First-principles data

## cubic barium stannate
HSE06@PBE results
calculated band gap: 2.5 eV
experimental value: band gap = 3.1 eV (perovskite)

## monoclinic GaInO₃ (space group C2/m)
HSE06@PBE results
calculated band gap: 3.0 eV
experimental value: band gap = 3.3 eV (β-Ga2O3 type, approximate)

## monoclinic TiGeSiO₆ (space group P2), under uniaxial strain of -1% in the [010] direction
HSE06 hybrid DFT results
calculated band gap: 6.0 eV

## monoclinic Ni₂Pt₂GeSi₃ (space group Pm), at 2.5 GPa
DFT (PBEsol) results
calculated band gap: 0.0 eV

## ZrSSe, isolated sheet
HSE06+SOC results
calculated band gap: 1.3 eV

## cubic NaNdZr₂O₆ (space group Fm-3m), at 20 GPa
WC results
calculated band gap: 0.0 eV

## cubic yttrium oxide
HSE06@PBE results
calculated band gap: 5.8 eV
experimental value: band gap = 5.5 eV (bixbyite)

## monoclinic Sn₂GeSi₃Sb₈ (space group Pm)
HSE06 hybrid DFT results
calculated band gap: 0.0 eV

## WMoO6 (space group P4mm), at 3 GPa
PBE0@PBE results
calculated band gap: 2.4 eV

## Cs2NaInCl6 (space group Fm-3m)
DFT (PBEsol) results
calculated band gap: 3.1 eV
experimental value: optical gap = 4.9 eV (powder, UV-vis absorption)

## monoclinic Ge₃Si₃N₈ (space group Pm)
revTPSS results
calculated band gap: 3.2 eV

## MgZnO2 (space group C2/m)
PBE0 results
calculated band gap: 4.6 eV
experimental value: Mg0.5Zn0.5O (alloy): band gap = 4.5 eV (film)

## tin monoxide, isolated sheet, +1% uniaxial strain along the shortest lattice vector
DFT-LDA results
calculated band gap: 3.0 eV

## AlB3N4 (space group Pmm2), at 1 GPa
PBEsol+D3(BJ) results
calculated band gap: 2.2 eV

## MgCdCl₄, isolated sheet, uniaxially strained in-plane by +4%, normal to a shortest lattice vector, remaining dimensions unchanged
HSE06 hybrid DFT results
calculated band gap: 5.7 eV

## In2AuCl3 (space group P-3m1)
HSEsol results
calculated band gap: 1.7 eV

## ZrTiSi2 (space group Pmc21), +2% uniaxial strain along [100]
r2SCAN meta-GGA results
calculated band gap: 0.0 eV

## orthorhombic Sc₂InAlN₄ (space group Pmmm), (001) plane strained biaxially by +1.5%
r²SCAN0 results
calculated band gap: 3.1 eV

## monoclinic MnSiCO (space group Cm), (001) plane strained biaxially by -1.5%
revTPSS results
calculated band gap: 1.3 eV

## monoclinic ReSTe (space group Pm)
DFT (PBE) results
calculated band gap: 0.0 eV

## orthorhombic NbW₄ (space group Fmmm)
DFT (PBE) results
calculated band gap: 0.0 eV

## B2CTe (space group P3m1)
DFT (PBEsol) results
calculated band gap: 0.0 eV

## tetragonal SrTi₂GeO₆ (space group P4/mmm)
DFT-LDA results
calculated band gap: 1.9 eV

## rhombohedral Li₂TaNbO₆ (space group R-3)
HSE06@PBE results
calculated band gap: 4.7 eV

## wurtzite zinc oxide (space group P6₃mc)
r2SCAN meta-GGA results
calculated band gap: 1.3 eV
experimental value: band gap = 3.2 eV (300 K)

## cubic V₆RuGe (space group Pm-3)
DFT (PBE) results
calculated band gap: 0.0 eV

## K2MgH4 (space group I4/mmm), +3.6% biaxial strain in the (001) plane, other dimensions held
LDA (VWN) results
calculated band gap: 3.0 eV

## trigonal Mg₄Bi₂O₉ (space group P-3c1)
HSE06 hybrid DFT results
calculated band gap: 2.6 eV

## tetragonal lead titanate (space group P4mm)
GW (G₀W₀@PBE) results
calculated band gap: 3.5 eV

## orthorhombic PbGa₂O₄ (space group Ama2)
r2SCAN meta-GGA results
calculated band gap: 3.9 eV

## Sn4PbGeS6 (space group C2/m)
rSCAN results
remark: doubtful: the gap is so narrow that the bands may be crossed or inverted
calculated band gap: 0.1 eV

## Ga3AlO6 (space group Cm), -1% uniaxial strain along [001]
PBE+D3(BJ) results
calculated band gap: 2.8 eV
experimental value: Al0.5Ga1.5O3 (alloy, monoclinic beta, C2/m): band gap = 5.15 eV (film, XPS energy loss onset)